| compound | symmetry | case | theory | remark | result | experiment |
|---|---|---|---|---|---|---|
| NbPt3S3Se5 | P3m1, no. 156 | - | r2SCAN+D3(BJ) | - | a-axis length 3.598 angstrom; c-axis lattice parameter 22.18 angstrom; mass density 7.806 g cm⁻³; average nearest-neighbor distance ⟨dNN⟩ 2.479 angstrom; shortest S nearest-neighbour distance 2.409 angstrom; longest center-to-vertex distance in the S coordination polyhedron 2.411 angstrom | - |
| BaHOBr | P6_3mc, no. 186 | - | optB88-vdW | - | K0 33 GPa | - |
| MgAlGaHfO6 | R3 | - | r2SCAN | - | me* 0.42 m_e | - |
| Co3Pd4Ni | Pmm2, no. 25 | uniaxial strain ∥ [010]: -1% | HSE06 | - | calculated Eg 0.00 eV | - |
| AlAsS2 | P2/c, no. 13 | - | HSE06 | - | calculated Eg 0.00 eV | - |
| MgCd2Zn4Te7 | R3m, no. 160 | external pressure of 2 GPa | PBEsol | - | harmonic mean of the directional hole effective masses 0.250 m_e | - |
| MoAl5 | P6_322, no. 182 | - | PBEsol | - | D(E) averaged from about 0.4 eV below to about 0.4 eV above EF 0.193 states/eV per atom; E − E(P321) -5.22 meV/atom | - |
| Mg3MnN2O | P4/mmm, no. 123 | - | rVV10 | - | V/N 11.1 A^3/atom | - |
| CdPd5AlGa | I4mm, no. 107 | - | PET-OMat-S (machine-learned potential) | - | elastic constant C44 60.98 GPa; ν (Hill average) 0.346; longitudinal wave speed cL in a polycrystal 4.425 km s⁻¹; aggregate shear-wave velocity VS 2.148 km s⁻¹; Debye characteristic temperature from elastic data 287.9 K | - |
| Cd5Hg3Se6Te2 | R3m | -0.75% uniaxial strain along [1-100] | PBEsol | - | ΔE vs. the undeformed cell 0.157 meV/atom; tension-positive uniaxial stress -0.256 GPa | - |
| ordered HfSi0.5Ge1.5 | C2, no. 5 | - | AM05 | - | D(E) averaged from about 0.2 eV below to about 0.2 eV above EF 0.322 states/eV per atom | - |
| ZnMn2SnO6 | R3, no. 146 | FM ordering | LC-ωPBE | - | maximum site-projected spin moment 4.278 μ_B | - |
| cubic niobium stannide | - | - | PBEsol | - | V/N 18.1 A^3/atom | volume = 18.64 Å³/atom (diffraction) |
| PbCa3O4 | Pm-3m, no. 221 | - | PBEsol+D3 | - | K0 114 GPa | - |
| K2AuCuTe2 | C2/m | - | LDA | - | V/N 31.2 A^3/atom | - |
| KAuSe | P4/nmm, no. 129 | - | MACE-MPA-0 (machine-learned potential) | - | minimum optical phonon frequency ω_min at the Γ point (imaginary modes negative) -42.36 cm-1 | - |
| Mg4Zr4Pd7Pt | Cm | - | HSE06 | - | calculated Eg 0.00 eV | - |
| W3VSe8 | P-6m2, no. 187 | under biaxial strain of +1.6% in the (10-10) plane, other dimensions fixed | r2SCAN+D3(BJ) | - | magnetic moment per atom 0.08 Bohr magnetons per atom | - |
| ZrTa2C3 | I4/mmm, no. 139 | uniaxial strain ∥ [100]: -2.4% | optB88-vdW | - | D(E) averaged from about 0.2 eV below to about 0.2 eV above EF 0.302 states/eV per atom | - |
| CB4Cl6O | R3m, no. 160 | +1.5% shear deformation between [0001] and [11-20] | rMS-RPBEl | doubtful | harmonic mean of the directional hole effective masses 4.825 m_e | - |
| CaLa2ZrO6 | R-3 | - | r2SCAN | - | threshold energy for strong absorption (10 per micrometer) 5.145 eV; R(589 nm) 12.96 %; optical constant n at 589 nm 2.125; 589 nm extinction coefficient 0.000; optical constant n at 193 nm 2.479; 193 nm extinction coefficient 1.223 | - |
| Zn4As | Pm-3m | - | HSE06 | - | calculated Eg 0.00 eV | - |
| Cd2Be6S5Te3 | P3m1, no. 156 | - | r2SCAN | - | V/N 20.0 A^3/atom | - |
| PtCo2 | Fd-3m, no. 227 | - | PBEsol | - | E_f 0.02 eV per atom | - |